Task: estimate the r²SCAN result for La3Ge2Si2 (Immm).
Answer: crystal density 5.93 g/cm³, formation energy ΔEcp relative to the most competing phases 27 meV atom⁻¹, energy of cohesion 4.96 eV/atom and total density of states (TDOS) at EF 0.56 per eV per atom

Q: What does r2SCAN+rVV10 give for the (310) surface of Na2SnSe3 (Cc)?
A: The surface energy γ is 0.38 J m-2.

Q: What does HSE06 give for CoTeO3 (cobalt tellurite) (Pnma)?
A: The maximum local magnetic moment is 2.63 μB, the net magnetization is 0.00 T and the energy of the lowest non-ferromagnetic order relative to the ferromagnetic state is -10 meV per magnetic atom.

Task: estimate the r²SCAN result for the (1 1 -3) facet of MoGdSr2O6 (P21/c).
Answer: surface energy γ 0.99 J m-2

Task: estimate the HSE06 result for ScMoO4 (P-1).
Answer: theoretical Eg (direct) 1.91 eV

Q: What does LDA give for monoclinic cobalt monogermanide (C2/m) (compare: structure)?
A: The volume V calculated within the local density approximation (LDA) is 12.48 Å³/atom and the E_form calculated within the LDA is -0.331 eV/atom.

Task: estimate the r2SCAN+U result for Mn2LiF7 (C2/c) (remark: the magnetic order is undecided).
Answer: maximum local magnetic moment 3.29 μB, net magnetization 0.82 T and energy of the lowest non-ferromagnetic order relative to the ferromagnetic state 0.0 meV per magnetic atom

Task: estimate the PBEsol result for the (2 1 1) facet of atokite (SnPd3).
Answer: surface energy γ 1.64 J m-2

Task: estimate the HSE06 result for dolomite-type barium titanium borate.
Answer: theoretical Eg (direct) 4.24 eV

Q: What does r²SCAN give for a neutral Si vacancy defect in RuLaSi2 (P21/m)?
A: The vacancy-induced change in total magnetic moment is 0.00 μB.

Q: What does PBEsol give for Bi16Au12La11Sb (P-4)?
A: The modulus of rigidity is 36 GPa and the elastic modulus (E) is 93 GPa.

Task: estimate the r²SCAN result for the (101) surface of TaRh (P4/mmm).
Answer: work function 4.43 eV

Q: What does r²SCAN give for the (1 0 0) facet of CuPd2Ca3 (Pnma)?
A: The surface energy γ is 0.77 J m-2.

Task: estimate the HSE06 (on a learned potential's structures, which DFT didn't relax again where its forces were small, with any size correction from that potential's own relaxations, and in HSE06's lattice) result for CrTaO4 (chromium tantalate) (Cmmm) (ion: H, by: interstitial, directions: 3) (remark: here with no correction for the supercell's size).
Answer: HSE06 hydrogen interstitial migration energy for three-dimensional diffusion 1.443 eV

Q: What does r²SCAN give for Zr3ON (R-3)?
A: The crystal density is 6.99 g/cm³, the formation energy ΔEcp relative to the most competing phases is 38 meV atom⁻¹, the energy of cohesion is 6.89 eV/atom and the total density of states (TDOS) at EF is 0.50 per eV per atom.

Task: estimate the rev-vdW-DF2 result for ZrPt11S24 (R-3) (species: O2).
Answer: −ΔE_rxn for O2 uptake 6.00 eV per molecule and O2 uptake by weight in the first reaction step 1.0 %

Task: estimate the r2SCAN with independent particles and HSE06's gap, at 589 nm result for Cu2SiS3 (Cmc21) (gap: HSE06, wavelength: 589, thickness: 500).
Answer: sub-direct-gap refractive index n(589 nm) 2.83 and optical birefringence at λ = 589 nm (provided ħω is below the direct bandgap) 0.127

Q: What does r²SCAN give for the (010) surface of Sr5Ca3Si4 (Pm)?
A: The surface energy γ is 0.81 J m-2.

Q: What does r²SCAN give for Mn3V2Ti3 (Immm)?
A: The formation energy from the elements is -0.10 eV/atom.

Experiment gives SrHfO3 (Pnma) a band gap of 6.1 eV (film, spectroscopic ellipsometry).
Task: estimate the G0W0 with spin-orbit coupling result for SrHfO3 (Pnma).
Answer: theoretical band-gap energy 6.47 eV

Experiment gives In2O3 (Ia-3) a density of 7.143 g/cm³ (cubic, Tl2O3 type) and a cohesive energy of 4.4626 eV per atom (cubic, 0 K).
Q: What does r²SCAN give for bixbyite indium oxide?
A: The crystal density is 7.04 g/cm³, the formation energy ΔEcp relative to the most competing phases is -519 meV atom⁻¹ and the energy of cohesion is 4.51 eV/atom.

Q: What does r2SCAN+U+rVV10 give for VOBr (vanadium(III) oxybromide) (Pmmn)?
A: The modulus of rigidity is 28 GPa and the elastic modulus (E) is 69 GPa.

Q: What does r²SCAN give for Sr3Ni4Ge4 (Immm)?
A: The mean atomic volume is 19.8 Å³/atom.

Q: What does r²SCAN give for SnPtS (P213)?
A: The theoretical band-gap energy is 0.87 eV.

Task: estimate the r²SCAN result for Cu2GeTe2S (Imm2).
Answer: mean atomic volume 23.8 Å³/atom

Task: estimate the r²SCAN result for the (1 1 -2) facet of Sn3Li4Se8 (C2/m) (remark: perhaps lowered by a distortion).
Answer: surface energy γ 0.28 J m-2

Task: estimate the r2SCAN+rVV10 result for the (1 1 1) facet of La2SbTe3 (P4/nmm).
Answer: work function 3.89 eV

Q: What does r²SCAN give for Bi2Ir2O7 (bismuth iridate) (Fd-3m)?
A: The modulus of rigidity is 90 GPa and the elastic modulus (E) is 235 GPa.

Q: What does r²SCAN give for the (4 1 1) facet of Cu8Ge (I4/mmm)?
A: The surface energy γ is 1.49 J m-2.

Task: estimate the rev-vdW-DF2 result for InBi3Te6 (R3m).
Answer: magnetic moment per atom 0.00 Bohr magnetons per atom

Q: What does G0W0 with the Bethe-Salpeter equation (from r2SCAN) give for ZrGe2O6 (P42/mnm)?
A: The theoretical optical energy gap from BSE on top of G0W0 is 4.60 eV, the lowest G₀W₀-BSE excitation energy at Q = 0 is 4.60 eV and the theoretical electron–hole binding energy counted in the optical gap E_opt is 0.42 eV.

Task: estimate the r²SCAN result for Rh2YSi2 (I4/mmm).
Answer: degree of current spin polarization (negative when minority-spin dominated) 0.00 %, lowest Drude plasma frequency in any crystal direction 3.76 eV, maximum plasma frequency over all directions 5.31 eV, resistivity–mean free path product 15.3 10⁻¹⁶ Ω m², best-axis ρλ product 10.9 10⁻¹⁶ Ω m² and (ρλ)_max (worst axis) 19.2 10⁻¹⁶ Ω m²